How well do first-principles methods describe Er2SiO5 (P21/c)?

Volume
- calculated, r2SCAN: 12.14 Å³/atom
- experiment: 12.28 Å³/atom (diffraction)